Calculated properties

We ran DFT-r2SCAN on a neutral Hf-site vacancy (V_Hf) in Hf₂Zr₂C₃N [R3̄m, No. 166] (32-site supercell) and found that its density of states within about 0.4 eV of the Fermi energy is 0.183 states/eV per atom.
In the lab, TbAuCu4 (F-43m) shows an ordered moment of 8.9 μB (for Tb, neutron powder diffraction). When TbAuCu₄ [F4̄3m, No. 216] is calculated with DFT-PBE, the density of states within about 0.4 eV of the Fermi energy is 1.229 states/eV per atom, the spin polarisation in the vicinity of the Fermi level is -61.10 % and the maximum site-projected spin moment is 5.779 μ_B.
When TaMoSSe₃ [P3m1, No. 156] is calculated with PBE+D3(BJ) (remark: doubtful), the density of states within about 0.4 eV of the Fermi energy is 0.376 states/eV per atom.
When GaB₆As [C2, No. 5] is calculated with rSCAN, the density of states within about 0.4 eV of the Fermi energy is 0.124 states/eV per atom.
We ran vdW-DF-cx on Ti-site Sn (Sn_Ti) in ZrTi₂N₃ [P3̄m1, No. 164] (substituted fraction x = 1/8) and found that its density of states within about 0.4 eV of the Fermi energy is 0.418 states/eV per atom.
When Sn-site Cd (Cd_Sn) in Au₅Sn [R32, No. 155] (substituted fraction x = 1/4) is calculated with DFT-PBE (remark: doubtful), the density of states within about 0.4 eV of the Fermi energy is 0.318 states/eV per atom.
When a neutral C interstitial in ZnAg3 [P63/mmc] (24-atom cell) is calculated with r2SCAN+D3(BJ) (remark: doubtful), the density of states within about 0.4 eV of the Fermi energy is 0.264 states/eV per atom.
We ran DFT-r2SCAN on hexagonal close-packed titanium and found that its density of states within about 0.4 eV of the Fermi energy is 1.156 states/eV per atom.
When neutral antisite P on the W sublattice (P_W) in tungsten phosphide [P6̄m2, No. 187] (36-site supercell) is calculated with DFT-PBEsol, the density of states within about 0.4 eV of the Fermi energy is 0.413 states/eV per atom.
Experiment gives Fe0.6Ni0.4 (alloy, Fm-3m) an ordered moment of 2.44 μB (polycrystal, for Fe, 298 K, disordered, neutron scattering). When Fe3Ni2 [C2/m] is calculated with LAK, the density of states within about 0.4 eV of the Fermi energy is 0.778 states/eV per atom, the spin polarisation in the vicinity of the Fermi level is -67.76 % and the maximum site-projected spin moment is 2.924 μ_B.
When Si-site Sb (Sb_Si) (next to 4 Sn) in Sn₂GeSi [P3m1, No. 156] (substituted fraction x = 1/8) is calculated with DFT-PBEsol, the density of states within about 0.4 eV of the Fermi energy is 0.208 states/eV per atom.
When C-site N (N_C) (site 5 of 5) in MoSi₄C₅ [P3m1, No. 156] (doped with 20% nitrogen) is calculated with AM05, the density of states within about 0.4 eV of the Fermi energy is 0.311 states/eV per atom.